Simulation summary

Ge2STe in Pm, No. 6 was studied in PW91, where its computed electronic band gap equals 0.20 eV.
β-CuSe (+0.8% (001) biaxial strain) was studied in PBE, where its computed electronic band gap equals 0.00 eV.
Within GW (G0W0 from PBE), LiSrP in P-62m, No. 189 is found to have a computed electronic band gap of 2.17 eV.
rock-salt SrTe in Fm-3m, No. 225 (-2.4% axial strain in the [001] direction) was studied in rSCAN, where its computed electronic band gap equals 2.07 eV. In experiments on unstrained SrTe (Fm-3m), the smallest direct gap is 3.6 eV (optical spectroscopy).